Computed values

Q: What does DFT (PBEsol) give for a neutral Sb vacancy (7-fold site) in Ba7Sb4O in C2/m (36-atom cell)?
A: The theoretical widest DOS gap near the Fermi level EF is 0.556 eV and the theoretical ε(lowest unoccupied) − ε(highest occupied) is 0.000 eV.

Task: estimate the HSE12s+SOC result for a neutral tin antisite on the germanium site (site 1 of 2) in HfSnGe₂O₈ in Imm2, no. 44 (36-atom supercell).
Answer: theoretical widest DOS gap near the Fermi level EF 4.109 eV and theoretical ε(lowest unoccupied) − ε(highest occupied) 4.109 eV

Task: estimate the HSE06 hybrid DFT result for a neutral missing phosphorus atom (next to 3 Al and 1 In) in In₂AlP₃ in P2₁, no. 4 (24-atom supercell).
Answer: theoretical widest DOS gap near the Fermi level EF 0.428 eV and theoretical ε(lowest unoccupied) − ε(highest occupied) 0.000 eV

Q: What does r²SCAN+rVV10 give for a neutral chlorine interstitial in La₂PbCl₂ in P3̄m1, no. 164 (30-atom supercell) (remark: doubtful)?
A: The theoretical widest DOS gap near the Fermi level EF is 0.584 eV.

As measured, ZnTe (F-43m) has a band gap of 2.26 eV (298 K).
Q: What does DFT-LDA give for zinc-blende ZnTe?
A: The theoretical widest DOS gap near the Fermi level EF is 1.153 eV and the theoretical ε(lowest unoccupied) − ε(highest occupied) is 1.153 eV.

Q: What does DD-RSH-CAM give for ScF₃ (scandium fluoride) in R3̄c, no. 167?
A: The theoretical widest DOS gap near the Fermi level EF is 13.85 eV and the theoretical ε(lowest unoccupied) − ε(highest occupied) is 13.85 eV.

Measurements on BiTaO4 (P-1) find a band gap of 3.06 eV (powder, UV-vis diffuse reflectance).
Task: estimate the TPSS result for BiTaO4 in P-1.
Answer: theoretical widest DOS gap near the Fermi level EF 3.097 eV and theoretical ε(lowest unoccupied) − ε(highest occupied) 3.097 eV

Task: estimate the r2SCAN meta-GGA result for Sc substituting for Ca in CaCr2O6 in C2/m (1 in 4).
Answer: theoretical widest DOS gap near the Fermi level EF 0.269 eV and theoretical ε(lowest unoccupied) − ε(highest occupied) 0.000 eV

Q: What does r2SCAN meta-GGA give for neutral hydrogen in an interstitial position in Ca₃InN₃ in P6₃/m, no. 176 (28-atom supercell)?
A: The theoretical widest DOS gap near the Fermi level EF is 0.351 eV and the theoretical ε(lowest unoccupied) − ε(highest occupied) is 0.000 eV.

Task: estimate the HSE06 hybrid DFT result for a neutral phosphorus antisite on the arsenic site (site 2 of 5) in ordered GaP₀.₃₇₅As₀.₆₂₅ in Cm, no. 8 (32-atom supercell).
Answer: theoretical widest DOS gap near the Fermi level EF 1.893 eV and theoretical ε(lowest unoccupied) − ε(highest occupied) 1.893 eV

Q: What does TPSSh give for a neutral missing sulfur atom (site 2 of 3) in Pb₃Cd₂S₅ in C2/m, no. 12 (30-atom supercell) (remark: doubtful)?
A: The theoretical widest DOS gap near the Fermi level EF is 0.749 eV.

Task: estimate the HSE06 hybrid DFT result for Ga substituting for Ge (site 2 of 8) in Ge8S3SeTe4 in P1 (1 in 16).
Answer: theoretical widest DOS gap near the Fermi level EF 0.291 eV and theoretical ε(lowest unoccupied) − ε(highest occupied) 0.000 eV

Q: What does DFT-LDA give for Ca₃ScCoO₆ in R3̄c, no. 167?
A: The theoretical widest DOS gap near the Fermi level EF is 1.529 eV and the theoretical ε(lowest unoccupied) − ε(highest occupied) is 1.529 eV.

As measured, Zn2SiO4 (willemite, R-3) has a band gap of 5.4 eV.
Task: estimate the r²SCAN50 result for zinc silicate-V.
Answer: theoretical widest DOS gap near the Fermi level EF 7.844 eV and theoretical ε(lowest unoccupied) − ε(highest occupied) 7.844 eV

Task: estimate the HSE06+D3(BJ) result for selenium-site chlorine (site 1 of 5) in ordered Sn₀.₇₅Ge₀.₂₅S₀.₇₅Se₁.₂₅ in Pm, no. 6 (site fraction 1/10).
Answer: theoretical widest DOS gap near the Fermi level EF 0.972 eV and theoretical ε(lowest unoccupied) − ε(highest occupied) 0.000 eV

Experimentally, undoped Cu2CdSnS4 (I-42m) has a band gap of 1.37 eV.
Q: What does DFT-LDA give for cadmium-site zinc in wurtzite-stannite copper cadmium tin sulfide (site fraction 1/4) (remark: doubtful: the result may have an error that comes from the set-up or the analysis)?
A: The theoretical widest DOS gap near the Fermi level EF is 0.457 eV.

Task: estimate the HSE06 hybrid DFT result for gallium-site beryllium (next to 3 As and 1 P) in ordered GaP₀.₁₂₅As₀.₈₇₅ in I4̄2m, no. 121 (site fraction 1/16).
Answer: theoretical widest DOS gap near the Fermi level EF 1.581 eV and theoretical ε(lowest unoccupied) − ε(highest occupied) 0.000 eV

Task: estimate the DD-RSH-CAM result for Y₂GeO₅ (yttrium oxyorthogermanate) in C2/c, no. 15.
Answer: theoretical widest DOS gap near the Fermi level EF 7.620 eV and theoretical ε(lowest unoccupied) − ε(highest occupied) 7.620 eV

Task: estimate the SCAN+rVV10 result for rubidium-site strontium in RbTe in Pbam, no. 55 (site fraction 1/16) (remark: doubtful: the cells may be in different spin or electronic states, so their differences needn't come from the stated change).
Answer: theoretical widest DOS gap near the Fermi level EF 0.777 eV

Task: estimate the HSE06 hybrid DFT result for osmium-site cobalt in Li₄OsH₆ in R3̄c, no. 167 (site fraction 1/4).
Answer: theoretical widest DOS gap near the Fermi level EF 2.441 eV, theoretical ε(lowest unoccupied) − ε(highest occupied) 0.000 eV, net spin magnetization integrated over the cell 1 μ_B and maximum site-projected spin moment 0.771 μ_B

Task: estimate the rVV10 result for a neutral lead antisite on the calcium site in Ca₂PbI₆ in P3̄1m, no. 162 (27-atom supercell).
Answer: theoretical widest DOS gap near the Fermi level EF 2.828 eV and theoretical ε(lowest unoccupied) − ε(highest occupied) 2.828 eV

Q: What does DFT (PBEsol) give for ordered Ga₀.₃₇₅Al₀.₆₂₅P₀.₈₇₅As₀.₁₂₅ in R3m, no. 160?
A: The theoretical widest DOS gap near the Fermi level EF is 1.308 eV and the theoretical ε(lowest unoccupied) − ε(highest occupied) is 1.308 eV.

Task: estimate the TM result for a neutral O interstitial in K3BiO4 in P-1 (32-atom cell).
Answer: theoretical widest DOS gap near the Fermi level EF 1.135 eV and theoretical ε(lowest unoccupied) − ε(highest occupied) 1.135 eV

Q: What does rev-vdW-DF2 give for tellurium-site bismuth (6-fold site) in Sb₂STe₂ in R3m, no. 160 (12.5% Bi doping, +1.2% biaxial strain in the (0001) plane)?
A: The theoretical widest DOS gap near the Fermi level EF is 0.274 eV and the theoretical ε(lowest unoccupied) − ε(highest occupied) is 0.000 eV.

Measurements on undoped Bi2OS2 (tetragonal layered, CeOBiS2 type, P4/nmm) find a band gap of 0.99 eV (powder, diffuse reflectance).
Task: estimate the optB88-vdW result for Mg substituting for Bi in Bi2OS2 in Ibam (1 in 12) (remark: doubtful: the cell isn't fully relaxed).
Answer: theoretical widest DOS gap near the Fermi level EF 1.252 eV and theoretical ε(lowest unoccupied) − ε(highest occupied) 0.000 eV

Task: estimate the HSE06 hybrid DFT result for Y₃CuSiSe₇ in P6₃, no. 173.
Answer: theoretical widest DOS gap near the Fermi level EF 2.433 eV and theoretical ε(lowest unoccupied) − ε(highest occupied) 2.433 eV

When PdS (P42/m) is measured, the band gap is 1.6 eV (approximate, n-type).
Q: What does MS0 give for vysotskite (PdS) in P42/m?
A: The theoretical widest DOS gap near the Fermi level EF is 0.339 eV and the theoretical ε(lowest unoccupied) − ε(highest occupied) is 0.339 eV.

Q: What does HSE06 hybrid DFT give for yttrium-site zirconium in YHOS in P2₁/m, no. 11 (site fraction 1/8)?
A: The theoretical widest DOS gap near the Fermi level EF is 2.431 eV, the theoretical ε(lowest unoccupied) − ε(highest occupied) is 1.026 eV, the net spin magnetization integrated over the cell is 1 μ_B and the maximum site-projected spin moment is 0.488 μ_B.

Task: estimate the HSE06+D3(BJ) result for WMo2S3Se3 in P3m1.
Answer: theoretical widest DOS gap near the Fermi level EF 1.242 eV and theoretical ε(lowest unoccupied) − ε(highest occupied) 1.242 eV

Q: What does HSE06 hybrid DFT give for selenium-site iodine in a sheet of ordered In₀.₅Ga₀.₅Se₀.₅Te₀.₅ (site fraction 1/9)?
A: The theoretical widest DOS gap near the Fermi level EF is 1.110 eV, the net spin magnetization integrated over the cell is 1 μ_B and the maximum site-projected spin moment is 0.055 μ_B.

Q: What does HSE06 hybrid DFT give for Hg substituting for Al in AuAlS2 in C2/c (25% Hg)?
A: The theoretical widest DOS gap near the Fermi level EF is 1.157 eV and the theoretical ε(lowest unoccupied) − ε(highest occupied) is 0.000 eV.

Q: What does HSE06 hybrid DFT give for a neutral O vacancy (site 3 of 6) in La2YScO6 in Pm (30-atom cell)?
A: The theoretical widest DOS gap near the Fermi level EF is 3.310 eV and the theoretical ε(lowest unoccupied) − ε(highest occupied) is 1.651 eV.